Calculated properties

Crystal & Symmetry & System & Method & Remark & Result & experiment \\
\hline
LuSc3O6 & R3 & - & DD-RSH-CAM & - & computed energy gap 7.86 eV & - \\
MgCdZnO3 & P3m1 & - & DFT-PBEsol & - & effective mass of electrons 0.16 m₀ & - \\
ordered BeSe0.5S0.5 & Imma & - & r2SCAN+D3(BJ) & - & effective mass of electrons 0.48 m₀ & - \\
ordered Ga0.2Al0.8P0.4As0.6 & I-4m2 & +1.5% [110] uniaxial strain, lateral dimensions fixed & rev-vdW-DF2 & - & strain energy 1.709 meV atom⁻¹; uniaxial stress (+ tensile, − compressive) 1.667 GPa & - \\
ordered Mg0.5Zn0.5O & P4/mmm & at p = 10 GPa & TASK & - & computed energy gap 3.54 eV & Mg0.5Zn0.5O (alloy): band gap = 4.5 eV (film, metastable solid solution) \\
RbCuZnSe2 & Cmme & - & DFT-HSE06 & - & mass density 4.608 g/cm3; avg. NN distance rNN 2.584 Å; length of lattice vector a 6.205 Å; b-axis length 14.02 Å; lattice constant c 6.171 Å; Cu–neighbour distance averaged over the 2 closest atoms 2.280 Å & - \\
Y3AgAl5 & P-62m & - & DFT-HSE06 & - & computed energy gap 0.00 eV & - \\
MgH4O2Br2 & C2/m & in the unit cell of MgH4O2I2 & DFT-PBEsol & without LO-TO splitting & highest optical phonon frequency at Γ 3508 1/cm & - \\
Sr2CdAu & Amm2 & in the unit cell of Sr2MgAu & MS-B86bl & - & N(E) within ~0.2 eV of EF 0.683 states/eV per atom; average band velocity magnitude at EF 4.407 10⁵ m/s & - \\
TaV2N & C2/m & - & DFT-PBEsol & - & K0 252 GPa & - \\
La4Sc2O9 & P-3m1 & - & DFT-HSE06 & - & computed energy gap 4.57 eV & - \\
RuMo3CN & Imm2 & on the lattice of TiMo3CN & DFT-PBEsol & - & N(E) within ~0.2 eV of EF 0.559 states/eV per atom; direction-averaged Drude plasma frequency 3.652 eV; ρ0λ averaged over transport directions 13.04 10⁻¹⁶ Ω m² & - \\
α′-Ag3In & Pm-3m & [111] axis strained uniaxially by +0.5% & DFT-PBEsol & doubtful: the k-mesh, or the interpolation on it, may be too coarse & lowest optical phonon frequency at Γ (imaginary shown as negative) 96.65 1/cm & - \\
MnFeB2 & Amm2 & +4.5% biaxial strain in the (001) plane, other dimensions held & DFT-r2SCAN & - & avg. NN distance rNN 2.015 Å; shortest Fe nearest-neighbour distance 2.220 Å; longest Fe bond length in the first coordination shell 2.264 Å & - \\
Pd2PtAg & P4/mmm & - & DFT-PBEsol & - & K0 194 GPa & - \\
wurtzite cadmium selenide & - & (10-10) in-plane biaxial strain of -2% & mBEEF & - & volume 28.7 Å³/atom & unstrained CdSe (P63mc): volume = 28.05 Å³/atom (diffraction) \\
MgScPt & Cmcm & - & r2SCAN+SOC & - & N(E) within ~0.2 eV of EF 0.580 states/eV per atom & - \\
SrSn4Se5 & Immm & - & DFT-PBEsol & without LO-TO splitting & highest optical phonon frequency at Γ 181 1/cm & - \\
ZrSiC2 & P63mc & - & M11 & - & computed smallest valence-to-conduction band gap at the same k-point 5.938 eV & - \\
ordered Hg0.75Zn0.25Se0.25Te0.75 & Pmm2 & (001)-plane biaxial strain: +2.4%, cell clamped out of plane & DFT-r2SCAN & - & strain energy 10.32 meV atom⁻¹; average in-plane stress (σxx + σyy)/2 (tensile > 0) 2.023 GPa & - \\
RbMgAs & P4/nmm & in the unit cell of RbMgP & DFT-HSE06 & - & computed smallest valence-to-conduction band gap at the same k-point 2.202 eV & - \\
NaF & P63/mmc & - & PBE0 & - & computed smallest valence-to-conduction band gap at the same k-point 8.424 eV & NaF (Fm-3m): band gap = 11.5 eV \\
Bi2Pd & C2/m & - & HSEsol & - & computed energy gap 0.00 eV & Bi2Pd (I4/mmm): band gap = 0 eV (a metal, no gap) \\
Hf2TiNbN & P4/mmm & - & DFT-PBEsol & - & elastic constant C33 277.5 GPa; elastic constant C44 105.8 GPa; direction-averaged Drude plasma frequency 4.463 eV; ħω_p,ab 4.515 eV; ħω_p,c 4.357 eV; ρ0λ averaged over transport directions 11.21 10⁻¹⁶ Ω m² & - \\